Calculated properties

Within PBE, Be5Al3B4 in P-43m is found to have a formation energy per atom of 0.0 eV/atom. Within r2SCAN+U, CsVI3 in P63/mmc is found to have a calculated direct gap Eg^dir of 2.89 eV. Within r2SCAN, double perovskite Sr2InSbO6 is found to have an ε∞ (r2SCAN) of 3.94. Within PBE, ZrAuIn in F-43m is found to have a formation energy per atom of -0.5 eV/atom. Rb2FeO4 (rubidium ferrate) in Pnma was studied in r2SCAN, where its net magnetization equals 0.0 μ_B/atom. CaPtO2(OH)2 in Fdd2 (nonmagnetic calculation) was studied in r2SCAN+rVV10, where its shear modulus G equals 51 GPa and its modulus of elasticity equals 136 GPa. Within r2SCAN, Cs2TlPCl6 in Fm-3m is found to have an atomic volume of 32 Å^3/atom. Ba3Co3O8 in C2/c was studied in r2SCAN+U, where its atomic volume equals 15 Å^3/atom. Within r2SCAN, Li2MnClF4 in C2/m is found to have a net magnetization of 0.0 μ_B/atom. RbLi5Se3 in P-3m1 was studied in r2SCAN, where its crystallographic density Dx equals 2.98 g/cm3, its formation energy ΔEcp relative to the most competing phases equals 92 meV per atom and its atomisation energy per atom equals 3.12 eV/atom. Pr2Co2Al in C2/c was studied in PBE, where its atomic volume equals 20 Å^3/atom. As measured, it has a volume of 20.27 Å³/atom (diffraction). Within PBE, Er4Rh7Sn6 in Im-3m is found to have a bulk modulus B of 122 GPa. BaCe3O4Cl4 in P4mm was studied in PBE, where its maximum on-site magnetic moment equals 0.67 μB, its μ_0M_s equals 0.00 T, its unsigned degree of spin polarisation at EF equals 0.0 % and its energetic preference for ferromagnetism over the lowest-lying alternative ordering equals -12 meV per magnetic atom. Within HSE06, Sr2IBrF2 in P4mm is found to have a calculated band gap Eg of 5.7 eV. Cu2ZnSnS4 (CZTS) in I-42m was studied in r2SCAN, where its net magnetization equals 0.0 μ_B/atom. RuV2O6 in P21 was studied in r2SCAN, where its crystallographic density Dx equals 5.51 g/cm3, its formation energy ΔEcp relative to the most competing phases equals -8 meV per atom, its atomisation energy per atom equals 5.79 eV/atom and its Fermi-level density of states equals 0.12 per eV per atom. Within HSE06, Li2ZnB2O5 in P1 is found to have a calculated band gap Eg of 5.5 eV. ScFe6Co6 in R-3m was studied in r2SCAN, where its calculated band gap Eg equals 0.0 eV. Within PBE, WN in R-3m is found to have a net magnetization of 0.0 μ_B/atom. Ca4Se3Cl2 in C2/m was studied in r2SCAN+rVV10, where its net magnetization equals 0.0 μ_B/atom. LiLu2CuTe4 in P3m1 was studied in r2SCAN, where its crystallographic density Dx equals 6.70 g/cm3 and its atomisation energy per atom equals 4.10 eV/atom. Zr5In3Ga in P63/mcm was studied in r2SCAN, where its crystallographic density Dx equals 7.40 g/cm3, its formation energy ΔEcp relative to the most competing phases equals -9 meV per atom, its atomisation energy per atom equals 4.76 eV/atom and its Fermi-level density of states equals 0.79 per eV per atom. perovskite potassium cobalt fluoride (double counting: following, kelvin: 600) was studied in PBEsol+DMFT at 600 K, where its proportion of states on the magnetic ions at the poorer edge of the DMFT band gap, defined as 0 if the gap is absent or set by a broad band equals 96 % and its average long-lived magnetic moment of the Co atoms from DMFT equals 2.9 μB. Within HSEsol, TlPbCl3 (thallium lead trichloride) in R3c is found to have a calculated direct gap Eg^dir of 3.84 eV, a crystallographic density Dx of 5.23 g/cm3 and a formation energy ΔEcp relative to the most competing phases of 27 meV per atom.